Calculated properties

formula	symmetry	system	functional	remark	result	expt.
hexagonal CsLiS	P63/mmc	-	r2SCANh	-	calculated minimum direct band gap 3.492 eV	-
hexagonal Co2Mo	P63/mmc	in the TaCo2 lattice	PBE	-	calculated band gap 0.00 eV	-
tetragonal MnO6Sr2Ti	P4/mmm	+4.5% [110]/[001] shear strain	LDA	not the ground state	largest on-site spin moment 2.499 μ_B; elastic strain energy 8.557 meV per atom; stress in shear 5.528 GPa	-
SSeW	-	isolated sheet, biaxial strain ε_∥ = -1%	PET-OMat-S (machine-learned potential)	-	lowest zone-centre optic mode frequency (negative when imaginary) 198.4 1/cm	-
trigonal BaBrI	P3m1	-	LDA	-	compression modulus 14 GPa	-
rhombohedral CdPbSSe	R3m	-	PET-MAD-S 1.6 (machine-learned potential)	-	compression modulus 61 GPa	-
trigonal Al5CuNiPt2	P3m1	uniaxial strain ∥ [0001]: -1.5%	PET-MAD-S 1.6 (machine-learned potential)	-	cell volume per atom 16.3 Å^3/atom	-
Mo2Se3Te	P-3m1	P-3m1 order with 24% unlike pairs	PBE+D3(BJ)	-	calculated density 7.445 g/cm3; mean nearest-neighbour distance 2.560 angstrom; lattice parameter a 3.327 angstrom; unit-cell edge length c 25.89 angstrom	-
cubic caesium magnesium fluoride	Pm-3m	-	PET-OMAD-S (machine-learned potential)	-	cell volume per atom 14.5 Å^3/atom	-
β-plumbous oxide	Pbcm	relaxed from Pca21	LDA	-	calculated minimum direct band gap 2.130 eV	PbO (P4/nmm): smallest direct gap = 2.84 eV (300 K, optical absorption)
Nb6WC2P5	P3m1	-	revTPSS	-	density of states N(E) averaged over approximately E_F ± 0.4 eV 0.366 states/eV per atom	-
BiMnSbTe4	-	isolated sheet, biaxial strain ε_∥ = +3.6%	PBE	doubtful: the gap is so narrow that the bands may be inverted	hole effective mass (harmonic mean over directions) 0.456 m_0	-
rutile tin(IV) oxide	P42/mnm	-	BLYP	doubtful	G_VRH 66.75 GPa; aggregate Young's modulus Y (VRH) 171.7 GPa; elastic modulus C11 157.1 GPa; elastic modulus C12 109.7 GPa; elastic modulus C13 100.2 GPa; elastic modulus C33 317.4 GPa	shear modulus = 101.7 GPa, Young's modulus = 263 GPa (298 K), C11 = 261.7 GPa (single crystal), C12 = 177 GPa (single crystal, ultrasonic pulse superposition), C13 = 155.5 GPa (cassiterite (rutile structure), 298 K), C33 = 449.6 GPa (single crystal)
alpha-germanium(II) telluride	R3m	ε_biax = -2% in the (0001) plane	LDA	-	cell volume per atom 25.1 Å^3/atom	unstrained GeTe (Fm-3m): volume = 26.81 Å³/atom (diffraction)
ZnCdB4H16	Cmm2	-	HSE06	-	calculated band gap 5.02 eV	-
trigonal Al2CGeZn	P3m1	-	PBE	doubtful	lattice parameter a 3.302 angstrom; unit-cell edge length c 9.135 angstrom; mean nearest-neighbour distance 2.307 angstrom; longest Ge–neighbour distance in the first coordination sphere 2.985 angstrom	-